{"compound": "tantalum pentoxide (Ta2O5)", "space_group": "Pmmn, orthorhombic", "system": "In-for-Ta substitution (In_Ta), doped with 25% indium", "method": "r²SCAN0", "remark": "doubtful: the moment doesn't fit the electron count, so bands are partly filled on this k-mesh", "computed largest eigenvalue gap in the neighborhood of the Fermi level [eV]": 2.332, "computed energy of the lowest unoccupied state relative to the highest occupied state [eV]": 0.000, "net spin magnetization integrated over the cell [μ_B]": 1.375, "largest local spin magnetic moment μ_spin [μ_B]": 0.772, "observed": "undoped Ta2O5 (Amm2): band gap 4.0 eV (powder, diffuse reflectance)"}
{"compound": "S3SbY", "space_group": "P2_1/m, monoclinic", "system": "(010) surface plane, t_film = 10.1 Å", "method": "HSE06", "nearest-neighbor distance averaged over all atoms [angstrom]": 2.542, "slab thickness between the outermost nuclei [angstrom]": 8.478, "shortest interatomic distance [angstrom]": 2.422}